Calculated properties

Crystal  Space group  System  Functional  Remark  Result  experiment
NdAu2Ge2  #139  (103) surface plane  RPBE  -  O adsorption energy (RPBE) -0.26 eV  -
AgGe12Si16As3  #1  -  r2SCAN  -  bulk elastic modulus 81 GPa  -
Ti2Nb2C3  #12  (31-1) surface plane  r2SCAN  -  surface energy 2.02 J/m2  -
K2Se2  #189  -  r2SCAN+rVV10  -  heat of formation -1.11 eV atom⁻¹  -
Hf4TaN4  I4/m  neutral N vacancy  r2SCAN  -  total magnetic moment change ΔM upon vacancy formation 0.00 μ_B  -
BaLaCuS3  #62  -  HSE06  -  theoretical direct band gap 1.90 eV; theoretical E_gap with SO coupling 1.89 eV  -
TiTaSb  #139  -  r2SCAN  -  maximum local magnetic moment 0.59 μ_B; volume magnetization μ0M 0.00 T; absolute spin polarisation at the Fermi level 0.00 %; E(lowest non-FM order) − E(FM) -11 meV per magnetic atom  -
KNdO2  #166  -  r2SCAN  4f levels left out  theoretical band gap Eg 4.12 eV  -
LaVGe3  #194  (11-20) surface plane  r2SCAN+rVV10  -  work function Φ 4.38 eV  -
CeNi2Si2  #139  (001) surface plane  r2SCAN  -  surface energy 1.75 J/m2  -
Sc3Mg3Pd2  #123  -  r2SCAN  -  shear modulus 38 GPa; Young modulus 96 GPa  -
TaRuB  Pmma  -  r2SCAN  -  shear modulus 155 GPa; Young modulus 399 GPa  -
BaCu  #194  -  r2SCAN+rVV10  -  sliding barrier ΔE_slide 0.82 meV/Å²; interlayer slip barrier (harder-to-shear interface if there are two) 0.82 meV/Å²  -
V3Ni  #223  -  r2SCAN+rVV10  -  volumetric mass density 7.09 g/cc; energy relative to competing phases -40 meV atom⁻¹; cohesive energy Ec 5.10 eV atom⁻¹; DOS(EF) 0.98 per eV per atom  -
Ag2HfTe3  #12  -  r2SCAN  -  high-frequency dielectric constant ε∞ (r2SCAN) 11.66  -
A15 Mo3Si  Pm-3n  (211) surface  PBEsol  -  work function Φ 4.34 eV  -
AgMg2InS4  #31  -  HSE06  -  theoretical direct band gap 2.90 eV; theoretical E_gap with SO coupling 2.89 eV  -
MoRh2  #62  (013) surface plane  r2SCAN  -  surface energy 2.91 J/m2  -
Ag8Al7RhO16  P-3m1  -  r2SCANh  -  heat of formation -2.01 eV atom⁻¹  -
Pd3Bi2Te2  C2/m  -  r2SCAN  -  heat of formation -0.32 eV atom⁻¹  -
Ni2GaO4  #227  -  r2SCAN  -  cell volume per atom 9.8 A^3/atom  -
CrNi27Si26  Pm-3m  -  r2SCAN  the magnetic order is undecided  magnetic moment per atom 0.08 μB/atom  -
Mn2Fe3Al3  #8  spin polarization neglected  r2SCAN  -  volumetric mass density 6.39 g/cc; cohesive energy Ec 3.64 eV atom⁻¹; DOS(EF) 1.106 per eV per atom  -
MnAl6  #63  -  LDA  -  shear modulus 74 GPa; Young modulus 183 GPa  -
ordered MgTe0.75Se0.25  #25  (010) surface plane  r2SCAN+rVV10  -  E_vac − E_CBM (semilocal DFT) 3.36 eV; ionisation potential from a semi-local functional 6.00 eV  -
VReO4  #12  -  r2SCAN  -  cell volume per atom 10.3 A^3/atom  -
Sc7Hg2Te2  #44  -  r2SCAN+rVV10  the magnetic order is undecided  maximum local magnetic moment 0.18 μ_B; volume magnetization μ0M 0.09 T; absolute spin polarisation at the Fermi level 2 %; E(lowest non-FM order) − E(FM) 2 meV per magnetic atom  -
LaAgTe2  P2/m  (100) surface  r2SCAN+rVV10  -  surface energy 0.29 J/m2  -
Sc2SeS2  C2/m  -  r2SCAN  -  bulk elastic modulus 59 GPa  -
KCuTe  #194  (11-24) surface plane  r2SCAN  -  VBM depth below vacuum 3.65 eV  -
ZnTa2O6  #44  -  HSE06  -  cell volume per atom 12.1 A^3/atom  ZnTa2O6 (Pbcn): volume = 11.32 Å³/atom (diffraction)
Nb3S2  #139  -  rev-vdW-DF2  -  cell volume per atom 17.1 A^3/atom  -